Compound & Space group & System & experiment & Functional & Remark & Computed minimum direct band gap [eV] \\
\hline
alpha-CsCl & - & on the r2SCAN+rVV10 structure & band gap 8.3 eV & G0W0 from r2SCAN & - & 8.40 \\
monoclinic Li$_{2}$ZrO$_{3}$ & - & - & smallest direct gap 5.5 eV (powder, UV-vis diffuse reflectance) & r2SCANh & - & 5.39 \\
beta-NaFeO$_{2}$ & - & - & - & HSEsol & - & 4.63 \\
rock-salt LiCl & Fm-3m & on the r2SCAN structure & band gap 9.5 eV (NaCl structure, approximate value) & LC-ωPBE & - & 13.23 \\
Rb$_{2}$AgVS$_{4}$ & Fddd & on the r2SCAN+rVV10 structure & - & LC-ωPBE & - & 7.27 \\
tetragonal TlSe & - & on the r2SCAN+rVV10 structure & smallest direct gap 1.05 eV (along c, polarised optical measurement) & G0W0 from r2SCAN & - & 1.36 \\
cubic Hf3N4 & I-43d & - & band gap 1.8 eV (cubic Th3P4 type, nearly direct; spectroscopy combined with theory, soft X-ray spectroscopy) & r2SCANh & - & 1.96 \\
ZnAs2 & P21/c & - & band gap 0.92 eV & MS2 & - & 0.57 \\
orthorhombic Ta$_{3}$N$_{5}$ & - & on the r2SCAN structure & - & G0W0 from HSE06 & - & 2.66 \\
AuCl$_{3}$ & P2$_{1}$/c & - & - & revPBE & it relaxed far from the starting structure & 1.50 \\
Li$_{2}$Mo$_{2}$O$_{5}$(SeO$_{3}$)$_{2}$ & Pmn2$_{1}$ & - & - & HSE06 & - & 3.82 \\
MgTe$_{2}$O$_{5}$ & Pbcn & - & - & r2SCANh & - & 3.38 \\
rutile MnF$_{2}$ & - & on the r2SCAN+U structure & band gap 9.0 eV (rutile) & G0W0 from HSE06 & - & 7.24 \\
cyanospinel K$_{2}$Zn(CN)$_{4}$ & - & - & - & vdW-DF3-opt2 & - & 6.05 \\
LaCuOSe & P4/nmm & - & band gap 2.8 eV (direct) & r2SCAN+rVV10 & - & 1.81 \\
o-SiP & - & on the r2SCAN+rVV10 structure & band gap 1.71 eV & CAM-B3LYP & - & 4.71 \\
cubic double perovskite Ba$_{2}$MgWO$_{6}$ & - & on the r2SCAN structure & - & mBJ & - & 4.07 \\
rutile TiO$_{2}$ & P4$_{2}$/mnm & - & smallest direct gap 3.2 eV (rutile) & r2SCAN0 & - & 4.50 \\
Na2Te & Fm-3m & on the r2SCAN+rVV10 structure & - & CAM-B3LYP & - & 5.49 \\
Bi$_{2}$I$_{4}$O$_{13}$ & P2$_{1}$2$_{1}$2$_{1}$ & on the r2SCAN structure & - & HSE06 & - & 4.46 \\
alpha-Bi2O3 & P21/c & on the r2SCAN structure & Bi2O3 (β, tetragonal, P-421c): band gap 2.58 eV & G0W0 from HSE06 & - & 4.05 \\
SrGa$_{2}$S$_{4}$ & Fddd & on the r2SCAN structure & - & HISS & - & 4.45 \\
α-NaSbS$_{2}$ & - & on the r2SCAN structure & NaSbS2 (alloy, Fm-3m): smallest direct gap 2.0 eV (film, optical absorption) & DD-RSH-CAM with spin-orbit coupling & - & 1.77 \\
KZn4(BO3)3 & P2/c & - & - & r2SCAN0 & - & 5.86 \\